rhombohedral Mg1 Se5 Te2 Zn6 (space group R3m, #160) by BEEF-vdW -> calculated minimum direct energy gap 0.370 eV
monoclinic O3 Ru1 Sr1 (space group P2₁/m, #11) by HSEsol -> bulk modulus B_0 154 GPa [lab value: O3 Ru1 Sr1 (orthorhombic perovskite, Pnma): bulk modulus = 192 GPa (powder, 300 K, high-pressure XRD equation of state)]
trigonal Fe3 Pt2 (space group P3̄m1, #164) by PBEsol+DMFT -> long-time d-shell moment in the paramagnet (maximum over sites) 2.811 Bohr magnetons, largest instantaneous d-shell magnetic moment 2.965 Bohr magnetons
Nb4Pt5Pd (space group P4/mmm) by GGA-PBEsol -> formation enthalpy -0.59 eV atom⁻¹
trigonal Hf1 N4 Ru2 V1 (space group P3m1, #156) by r²SCAN -> electronic density of states near the Fermi level (within about 0.2 eV) 0.564 states/eV per atom
orthorhombic Fe3 Ge1 N1 (space group Cmcm, #63) by GGA-PBEsol -> magnetic moment per atom 0.75 μ_B/atom
tetragonal Al1 Fe7 (space group I4/mmm, #139), biaxially strained by +2.4% in the (001) plane by HSE -> electronic density of states near the Fermi level (within about 0.2 eV) 0.441 states/eV per atom, spin polarization around the Fermi energy -45.93 %, maximum atom-resolved spin moment 2.894 Bohr magnetons
trigonal Mo3 Pt2 Rh1 (space group P3m1, #156) by HISS -> electronic density of states near the Fermi level (within about 0.2 eV) 0.602 states/eV per atom
Nb3W5 (space group Im-3m), -2.4% biaxial strain in the (001) plane by r²SCAN -> electronic density of states near the Fermi level (within about 0.2 eV) 0.443 states/eV per atom, strain-induced change in total energy 28.47 meV per atom, mean in-plane stress (negative in compression) -11.72 GPa
monoclinic S4 Se2 Ti1 Zr2 (space group Cm, #8) by r2SCAN+D3(BJ) -> atomic volume 22.5 A^3/atom
tetragonal Al12 Co1 Pt3 (space group P4/mmm, #123) by r²SCAN -> a 3.860 Å, c 15.44 Å, volumetric mass density 6.984 g cm⁻³, average nearest-neighbor distance ⟨d_NN⟩ 2.697 Å, shortest Pt–neighbor distance in the first coordination shell 2.725 Å, longest Pt bond length in the first coordination shell 2.797 Å
tetragonal Cs1 Na2 O4 V1 (space group I4̄2m, #121) by DD-r2SCANH -> calculated minimum direct energy gap 7.306 eV